When BaTi2O5 (BT2) (#5) is calculated with r²SCAN, the volume is 13 Å³ per atom. Measurements on it find a volume of 12.70 Å³/atom (293 K, diffraction).
We ran r²SCAN on Ba3Mo2O9 (#166) and found that its volume is 14 Å³ per atom.